DFT results

Compound, Space group, System, Method, Remark, Result, experimental value
YRhIn, P-62m, -, PET-OMat-S (machine-learned potential), -, formation enthalpy -0.75 eV atom⁻¹, -
Pd₉NiIn₂, No. 123, "Cu_Pd defect (site 3 of 4), 1 out of 18", GGA-PBEsol, -, "near-Fermi-level density of states (DOS, window half-width ≈ 0.4 eV) 1.016 states/eV per atom", -
Sn2NiF6, -, "Pt substituting for Ni in a sheet, 1 in 4", N12, "doubtful: a missing or small moment may come from starting with too little spin, or none", total spin moment ms of the cell 4 μB, -
monoclinic Lu₂O₃, No. 12, -, GGA-PBEsol, -, cell volume per atom 12.7 Å^3/atom, Lu2O3 (I213): volume = 13.94 Å³/atom (diffraction)
W2Al5, P4/mbm, "(100) surface, 18.2 Å film", r²SCAN, -, vacuum work function 4.59 eV, -
LaAg8Te6, R-3, -, r²SCAN, -, formation enthalpy -0.37 eV atom⁻¹, -
TiTaCu, No. 129, -, WC, -, "near-Fermi-level density of states (DOS, window half-width ≈ 0.2 eV) 0.948 states/eV per atom", -
Sc₂CrO₆, No. 121, -, evGW0@PBEsol, -, energy at which optical absorption first reaches 10 per micrometre 4.889 eV; reflectance at 589 nm 14.00 %; refractive index at 589 nm 2.196; extinction coefficient κ (λ = 589 nm) 0.000; refractive index at 193 nm 2.463; extinction coefficient κ (λ = 193 nm) 0.931, -
Au₃CuIn, -, "slab model of the (100) surface, ~8 Å thick, indexed on the ordered crystal's axes, outermost In replaced by Sn", GGA-PBEsol, -, mean nearest-neighbour distance 2.647 Å; thickness between the outermost atoms 6.400 Å; nearest-neighbour separation between a substitutional atom and the host film 2.835 Å, -
ordered Mg₀.₂₅Zn₀.₇₅S(010) surface, No. 8, 7.7 Å slab, r²SCAN, -, specific surface energy 0.51 J/m^2, -
Cs₄Cu₂SbBi, No. 38, "Zn_Cu defect, 25% Zn-doped", PBEsol+U, "doubtful: the moment doesn't fit the electron count, so bands are partly filled on this k-mesh", total spin moment ms of the cell 0.844 μB; maximum local spin moment 0.071 μB, -
Mn₂TiSe₄, No. 1, -, HSE, -, maximum local spin moment 4.545 μB, -
MgF2, -, "(110) film, about 10 Å thick", HSE, -, theoretical band-gap energy 8.02 eV, -
RhIn2, -, "(10-10) film, about 13 Å thick, with Al for the outermost In", GGA-PBEsol, -, mean nearest-neighbour distance 2.618 Å; thickness between the outermost atoms 10.60 Å; nearest-neighbour separation between a substitutional atom and the host film 2.419 Å, -
KMnCl₃(100) surface, No. 127, 10.3 Å slab, HSE, not the ground state, electron affinity 2.69 eV, -
Hf4Zr4Mo3WIr4, P-43m, -, GGA-PBEsol, -, formation enthalpy -0.53 eV atom⁻¹, -
IrPS3Se, C2/m, "sheet, 1 layer", rev-vdW-DF2, -, valence band maximum below the vacuum level 5.77 eV, -
Ru₂Rh₃Co₅, No. 156, -, r²SCAN, -, formation enthalpy 0.07 eV atom⁻¹, -
Au₆Si, No. 123, "neutral v_Si defect, 28-atom simulation cell", AM05, -, "near-Fermi-level density of states (DOS, window half-width ≈ 0.4 eV) 0.296 states/eV per atom", -
infinite-layer CaCuO₂, -, -, PET-OMAD-S (machine-learned potential), -, "stiffness matrix element C44 34.64 GPa; isotropic Poisson ratio (VRH) 0.288; longitudinal sound speed in the polycrystalline material 6.639 km s⁻¹; speed of sound (shear waves, polycrystal) 3.625 km s⁻¹; Debye temperature from elastic constants 533.5 K", -
Al2Te3, I41md, -, BEEF-vdW, -, theoretical maximum bandgap in the neighbourhood of the Fermi energy 1.818 eV; theoretical electronic gap between occupied and empty levels 1.818 eV, Al2Te3 (phase not stated): band gap = 2.4 eV
TiCo₅, No. 65, -, GGA-PBEsol, -, incompressibility 222 GPa, -
Ti₄IrAg, No. 123, -, MACE-MPA-0 (machine-learned potential), -, cell volume per atom 16.4 Å^3/atom, -
Ni₄Cu₄Zn, No. 139, -, SOGGA, -, "near-Fermi-level density of states (DOS, window half-width ≈ 0.4 eV) 0.990 states/eV per atom", -